Simulation summary

When Ru7Rh (Amm2) is calculated with DFT-PBEsol, the cell length a is 2.690 Å, the b-axis lattice constant is 8.504 Å, the lattice parameter c is 9.324 Å, the density is 12.62 g/cc and the ⟨d_NN⟩ is 2.620 Å.
When Co4MnP4W3 (Pm) (ε_biax = -0.8% in the (010) plane) is calculated with DFT-PBEsol (remark: doubtful), the out-of-plane strain normal to (010) is 0.926 %.
When ordered Hf0.75Zr0.25O2 (I-42m) (+2% [001] uniaxial strain, lateral dimensions fixed) is calculated with DFT-PBEsol, the harmonic average of the effective mass of holes over crystal directions is 1.206 m_e, the energy difference ΔE with respect to the unstrained lattice is 3.789 meV atom⁻¹ and the longitudinal stress in uniaxial tension (+) or compression (−) is 5.902 GPa.
When F3Hf2N3Pb2 (Pmmm) (8 GPa) is calculated with r2SCAN+rVV10, the theoretical band gap is 0.00 eV.
When N4Si2Zr (R3m) (at the lattice parameters of GeSi2N4) is calculated with DFT-PBEsol (remark: without LO-TO splitting), the highest Γ-point phonon frequency is 1098 1/cm.
When NTiW (P4/nmm) is calculated with DFT-PBEsol, the DOS within ~0.2 eV of E_F is 0.802 states/eV per atom, the polarization-averaged intraband plasma energy is 5.242 eV, the ab-plane unscreened plasma frequency is 6.202 eV, the c-axis Drude plasma frequency is 2.349 eV, the product of resistivity and electron mean free path, averaged over directions is 7.866 10⁻¹⁶ Ω m² and the in-plane ρλ product is 5.620 10⁻¹⁶ Ω m².
When N2PbSi (R3m) is calculated with HSE06@PBE, the theoretical band gap is 1.78 eV.
We ran DFT (r2SCAN) on rutile niobium(IV) oxide (P42/mnm) and found that its DOS within ~0.2 eV of E_F is 0.484 states/eV per atom.
We ran PET-OMat-S (machine-learned potential) on CGeSiSn (Pmm2) and found that its atomic volume is 18.8 A^3/atom.
When ordered Nb0.75Ta0.25N (Pm-3m) is calculated with MACE-MPA-0 (machine-learned potential), the wavenumber of the lowest-lying optical phonon at the Brillouin zone centre (negative if imaginary) is -186.3 1/cm.
When GaN4Sc2Y (P4/mmm) is calculated with DFT (LDA), the c44 is 132.4 GPa, the Poisson's ratio ν_H in the Hill approximation is 0.227, the aggregate compressional wave velocity V_P is 8.315 km s⁻¹, the shear sound speed (polycrystalline) is 4.945 km s⁻¹ and the Debye temperature from elastic constants is 722.6 K.
When ordered Cd0.5Zn0.5S (P3m1) (+0.75% uniaxial strain parallel to [1-100]) is calculated with DFT-PBE, the atomic volume is 23.1 A^3/atom.
When ordered Sn0.5Ge0.5C (Cm) (ε_biax = +1% in the (001) plane) is calculated with optB88-vdW, the theoretical band gap is 1.76 eV.
When Ag2Al5Ni (Pmm2) (ε_biax = +2.4% in the (001) plane) is calculated with EAM (force field) (remark: doubtful: it relaxed to a cell whose proportions differ from the given one's by over 8%), the energy difference ΔE with respect to the unstrained lattice is 8.747 meV atom⁻¹ and the ⟨σ_∥⟩ (tension positive) is 3.457 GPa.
We ran DFT (LDA) on Co3Ge2SiTi3 (P-6) (+3.6% [1-100] uniaxial strain, lateral dimensions fixed) and found that its theoretical band gap is 0.00 eV.
When Ba4HfNb2O12Sn (P4/mmm) is calculated with DFT-PBEsol, the atomic volume is 13.9 A^3/atom.
When CdN2RbY (P-4m2) is calculated with DFT-PBEsol, the cell length a is 4.151 Å, the lattice parameter c is 6.593 Å, the density is 4.601 g/cc and the ⟨d_NN⟩ is 2.461 Å.
When ordered Ta0.5Nb0.5Sb (Imm2) is calculated with PET-OMat-S (machine-learned potential), the atomic volume is 21.6 A^3/atom.
When InGa5N6 (Cm) (on the lattice of InAl5N6) is calculated with DFT (r2SCAN), the theoretical lowest direct bandgap is 2.103 eV.
We ran MACE-MPA-0 (machine-learned potential) on Mg2SnGeO6 (R3) and found that its atomic volume is 10.7 A^3/atom.
We ran DFT (LDA) on MoSe2Te2W (P3m1) and found that its theoretical lowest direct bandgap is 1.180 eV.
We ran rVV10 on GaGe2ScTe5 (P3m1) and found that its atomic volume is 29.6 A^3/atom.
We ran rSCAN on ZrMo3Fe3Ge6 (Cmm2) (remark: not the ground state; doubtful: it includes the strain energy of another functional's geometry) and found that its enthalpy of formation is -0.19 eV atom⁻¹.
We ran LDA (VWN) on TiW2 (Fmmm) and found that its theoretical band gap is 0.00 eV.
When sodium azide (C2/m) is calculated with HSE06@PBE, the theoretical lowest direct bandgap is 5.658 eV.
We ran DFT-PBEsol on CGe7Sn8 (F-43m) and found that its enthalpy of formation is 0.20 eV atom⁻¹.
We ran LAK on CSi7 (Amm2) and found that its DOS within ~0.2 eV of E_F is 0.031 states/eV per atom.
We ran DFT-PBEsol on caesium hexafluorosilicate (Fm-3m) (+2% uniaxial strain parallel to [111]) and found that its atomic volume is 19.4 A^3/atom. In experiments on unstrained Cs2SiF6 (Fm-3m), the volume is 19.52 Å³/atom (diffraction).
We ran DFT-PBE on VMoSe4 (P21/m) (remark: doubtful: it includes the strain energy of another functional's geometry) and found that its enthalpy of formation is -0.60 eV atom⁻¹.
When antimony tritelluride (R-3m) (2 GPa) is calculated with r2SCAN+rVV10, the theoretical band gap is 0.00 eV. Experiment gives Sb2Te3 (tetradymite, R-3m) at ambient pressure a band gap of 0.3 eV (298 K).
When La2O6PbTi (R-3) (ε_biax = +3.6% in the (0001) plane) is calculated with DFT-PBE, the energy difference ΔE with respect to the unstrained lattice is 30.34 meV atom⁻¹ and the ⟨σ_∥⟩ (tension positive) is 8.446 GPa.
We ran DFT-PBE on palladium and found that its K_0 is 169 GPa. As measured, it has a bulk modulus of 187 GPa (fcc).